Calculated properties

GGA-PBEsol predicts that bromargyrite (AgBr) has a calculated Eg of 0.51 eV. When AgBr (Fm-3m) is measured, the band gap is 2.68 eV.
GGA-PBE gives Sn₂ZnMgO₆ in R3 (ε_biax = +0.75% in the (0001) plane) a calculated Eg of 1.97 eV.
r2SCAN0 predicts that NaV2O5 in Pmmn (started as Pmmn) has a calculated Eg of 2.04 eV. Experimentally, it has an optical gap of 0.9 eV (single crystal, 300 K, ellipsometry).
LDA predicts that ordered ZrSe₁.₅Te₀.₅ in Cm (ε_biax = -0.5% in the (100) plane) has a calculated Eg of 0.00 eV.
PBE0@PBE predicts that Hf₂Mg₃O₇ in Cmc2₁ has a calculated Eg of 6.98 eV.
PBEsol0 predicts that HfGeO₄ in Cmmm has a calculated Eg of 4.01 eV.
GGA-PBE gives InScO₃ in R3c a calculated Eg of 2.72 eV.
HSE predicts that PtMnTe₂ in Pmma (uniaxial [100] strain of -1%) has a calculated Eg of 0.00 eV.
r²SCAN predicts that SbFeO₃ in P4mm has a calculated Eg of 1.11 eV.
PBE0 gives GeIn3SbSe7 in P3m1 (-2.25% biaxial strain in the (0001) plane) a calculated Eg of 1.06 eV.
LDA predicts that tetragonal GaMn₃ has a calculated Eg of 0.00 eV. When GaMn3 (I4/mmm) is measured, the band gap is 0 eV (tetragonal DO22, a metal, no gap).
GW (G0W0@PBE) predicts that TiSiC2 in P3m1 (-2% uniaxial strain along [0001]) (remark: doubtful: the step to a band edge, which was taken from another method's bands, may not hold here) has a calculated Eg of 1.76 eV.
GW (G0W0@LDA) predicts that GeSiO4 in Cmmm has a calculated Eg of 5.48 eV.
rev-vdW-DF2 predicts that TaMoSe₂Te₂ in P3m1 has a calculated Eg of 0.00 eV.
TPSS predicts that CrP in I4/mmm has a calculated Eg of 0.00 eV.
GGA-PBE gives In6GaTe6Se in R3m (-1% biaxial strain in the (0001) plane) a calculated Eg of 0.00 eV.